Simulation summary

- 2H-carborundum (space group P6_3mc, no. 186), uniaxial strain ∥ [1-100]: +1.2%: rSCAN volume 10 Å³/atom; vs expt.: unstrained SiC (P63mc): volume 10.34 Å³/atom (diffraction)
- hexagonal ZrCuGa (space group P-6m2, no. 187): rev-vdW-DF2 volume 17 Å³/atom
- tetragonal Ta4WRe (space group P4/mmm, no. 123): r²SCAN+rVV10 volume 17 Å³/atom
- orthorhombic Hf2ZrTiO8 (space group Cmm2, no. 35): CHGNet 0.3.0 (machine-learned potential) volume 12 Å³/atom
- trigonal BaCa2Sb2 (space group P-3m1, no. 164): PET-OMAD-S (machine-learned potential) volume 38 Å³/atom
- trigonal TiMo5Al2C4 (space group P3m1, no. 156): r²SCAN+rVV10 volume 12 Å³/atom
- rhombohedral InGa4N2As3 (space group R3m, no. 160), at 3 gigapascals: DFT-r2SCAN volume 18 Å³/atom
- hexagonal Zr3N (space group P6_322, no. 182): DFT-r2SCAN volume 18 Å³/atom